compound & symmetry & case & method & remark & result & lab value \\
\hline
MoSn$_{3}$Se$_{8}$ & - & sheet & r²SCAN & not the ground state & workfunction 5.7 eV & - \\
MnNiZn6 & I4/mmm & at 3 GPa & r²SCAN & - & N(E) within ~0.4 eV of E$_{F}$ 0.328 states/eV per atom; largest local magnetic moment (spin contribution) 3.304 μB & - \\
NbNiSi & Imma, no. 74 & - & vdW-DF-cx & doubtful: it includes the strain energy of another functional's geometry & ΔE (vs. Pnma phase) 59.51 meV/atom & - \\
C$_{4}$H$_{4}$TlI$_{3}$N$_{2}$ & P-1, no. 2 & 4 GPa & optB88-vdW & - & theoretical band gap 1.4 eV & - \\
TiMnO$_{4}$ & P2$_{1}$/c, no. 14 & - & WC & - & total magnetic moment per atom 0.0 μB per atom & - \\
Mo$_{2}$Ta$_{2}$S$_{3}$Te$_{5}$ & P3m1, no. 156 & - & HSE06 & - & N(E) within ~0.4 eV of E$_{F}$ 0.233 states/eV per atom; spin polarization near the Fermi level -7.99 %; largest local magnetic moment (spin contribution) 0.430 μB & - \\
TiMnIrRu & P-43m & - & HSE03 & - & total magnetic moment per atom 1.1 μB per atom & - \\
tungsten disilicide & Pnma, no. 62 & - & LDA & - & mean atomic volume 14 Å³/atom & WSi2 (I4/mmm): volume = 13.48 Å³/atom (diffraction) \\